Simulation summary

Formula; Space group; System; experiment; Functional; Remark; Result
monoclinic K₂CdSbH (100) surface; No. 11; 7.1 Å thick film; -; DFT (r2SCAN); -; surface energy 0.2 J/m²
InGa2Al5N8; P3m1; neutral Al vacancy (site 5 of 5), 64-atom cell, from the pure elements; -; DFT (r2SCAN); -; formation energy 8.7 eV
ScZn2Ga2; I4/mmm; -; -; DFT (r2SCAN); -; volume 17 Å³ per atom
Mn2Rh3Ge; P-3m1; -; -; DFT (r2SCAN); -; "elastic constant C13 120.0 GPa; elastic constant C33 345.5 GPa; elastic constant C44 89.47 GPa; largest spin moment on one atom 3.948 μB; Poisson's ratio (Hill average) 0.289; longitudinal speed of sound in a polycrystal 5.734 km/s"
TiNb3C2N2; R3m; neutral N vacancy (next to 3 Nb and 3 Ti), 32-atom cell, from the pure elements; -; DFT (LDA); doubtful: it includes the strain energy of another functional's geometry; formation energy 2.3 eV
Al2BP3; -; (100) film, about 7 Å thick (on the ordered crystal's own axes), with Sb for the outermost P; -; HISS; -; computed band gap 1.1 eV
Hf6RuIn2; P-62m; Ga substituting for In, 1 in 6; -; DFT (PBEsol); -; density of states within about 0.4 eV of the Fermi level 1.009 states/eV per atom
hexagonal Mn₂AsSb; No. 187; -; -; PBEsol+SOC; -; magnetic moment 1.7 μB per atom
K2CaBr4; C2/m; (100) surface, 6.1 Å film; -; DFT (PBEsol); -; electron affinity 1.7 eV
hexagonal CaMg₆Cu₆; No. 191; neutral vacant magnesium site (12-fold site), 39 atoms per supercell, pure elements as reference; -; hybrid DFT (HSE06); doubtful: it includes the strain energy of another functional's geometry; formation energy -0.1 eV
PdAu; Pmma; (100) surface, 7.0 Å film; -; r2SCAN+SOC; -; density of states within about 0.2 eV of the Fermi level 0.814 states/eV per atom
titania(B); No. 12; -; TiO2 (P42/mnm): volume = 10.41 Å³/atom (diffraction); SevenNet-l3i5 (machine-learned potential); -; volume 12 Å³ per atom
rhombohedral In₄GaAl₃Sb₈; No. 160; neutral vacant antimony site (next to 1 Ga and 3 In), 32 atoms per supercell, pure elements as reference; -; DFT (PBEsol); -; formation energy 2.2 eV
triclinic Y₆Ge₂SbSe₃; No. 2; neutral antimony-on-yttrium antisite defect (next to 1 Ge, 2 Sb and 3 Se), 36 atoms per supercell, pure elements as reference; -; rMS-RPBEl; doubtful: it includes the strain energy of another functional's geometry; formation energy 3.1 eV
Y4InSnC2; P-6m2; neutral Sn interstitial, 32-atom cell; -; OFR2; -; density of states within about 0.4 eV of the Fermi level 0.385 states/eV per atom
orthorhombic Sr₃Pd₄Sb₄; No. 47; neutral strontium-on-antimony antisite defect (3-fold site), supercell of 33 atoms; -; r2SCAN+SOC; -; density of states within about 0.4 eV of the Fermi level 0.291 states/eV per atom
MgSO4; F-43m; -; MgSO4 (phase not stated): refractive index = 1.56 (293 K); DFT (PBEsol); -; "onset of strong absorption (10 per μm) 8.108 eV; reflectance at 589 nm 3.006 %; refractive index at 589 nm 1.419; extinction coefficient at 589 nm 0.000; refractive index at 193 nm 1.579; extinction coefficient at 193 nm 0.005"
tetragonal nickel monotelluride (100) surface; No. 87; 13.6 Å thick film; -; PET-OMat-S (machine-learned potential); -; surface energy 0.6 J/m²
rhombohedral CdZn₃O₄; No. 166; -; CdZn3O4 (alloy, P63mc): band gap = 2.46 eV (film, near-band-edge luminescence); DFT (PBEsol); -; "computed widest gap near the Fermi level 0.308 eV; computed gap between filled and empty levels 0.308 eV"
tetragonal Hf₂ZrPd₄As₄; No. 121; -; -; r2SCAN+rVV10; -; volume 20 Å³ per atom
wurtzite zinc(II) selenide; No. 186; carbon on the selenium site, site fraction 1/18; -; DFT (PBEsol); doubtful; "net spin moment of the cell 0.275 μB; largest spin moment on one atom 0.075 μB"
LaCrAs₂; -; (11-20) surface slab, ≈8-Å-thick layer with the outermost La substituted by Y, indices in the ordered crystal's lattice basis; -; DFT (LDA); -; magnetic moment 0.8 μB per atom
tetragonal K₂MnCl₄Br₂; No. 139; -; -; r2SCAN+rVV10; doubtful: it includes the strain energy of another functional's geometry; formation energy -1.7 eV per atom
monoclinic Pd₆Se₇Cl; No. 11; middle dopant pair; -; HISS; -; density of states within about 0.4 eV of the Fermi level 0.290 states/eV per atom
Cd3Zn3S4Se2; P-4m2; neutral Zn vacancy (next to 4 S), 24-atom cell; -; DD-r2SCANH; doubtful: the moment doesn't fit the electron count, so bands are partly filled on this k-mesh; "computed widest gap near the Fermi level 1.831 eV; computed gap between filled and empty levels 0.000 eV; net spin moment of the cell 1 μB; largest spin moment on one atom 0.219 μB"
monoclinic CaSc₄Se₅; No. 12; -; -; DFT (r2SCAN); -; density of states within about 0.4 eV of the Fermi level 0.480 states/eV per atom
orthorhombic Mn₂Pt₆Ni (001) surface; No. 69; 11.6 Å thick film; -; DFT (LDA); not the ground state; computed band gap 0.0 eV
Mg3Y3PtSi2; P31m; Zn substituting for Si, 1 in 12; -; MS0; -; density of states within about 0.4 eV of the Fermi level 0.404 states/eV per atom
monoclinic InGaAl₃P₅; No. 8; neutral indium interstitial, 30 atoms per supercell, pure elements as reference; -; hybrid DFT (HSE06); doubtful: it includes the strain energy of another functional's geometry; formation energy 4.9 eV
Ge2SeTe; -; Br substituting for Se in a sheet, under +0.75% of biaxial strain in its plane, 11.1% Br; -; DFT (PBEsol); doubtful; work function 3.4 eV
tetragonal LaCoSi₃; No. 107; strontium on the lanthanum site, site fraction 1/5; -; DFT (r2SCAN); -; "lattice constant a 4.158 Å; lattice constant c 9.668 Å; mean distance from the doped site to its 17 nearest neighbours 3.190 Å; change in volume per atom -0.021 %"
La2Pt2Pd4B; I4/mmm; -; -; DFT (r2SCAN); -; density of states within about 0.4 eV of the Fermi level 0.336 states/eV per atom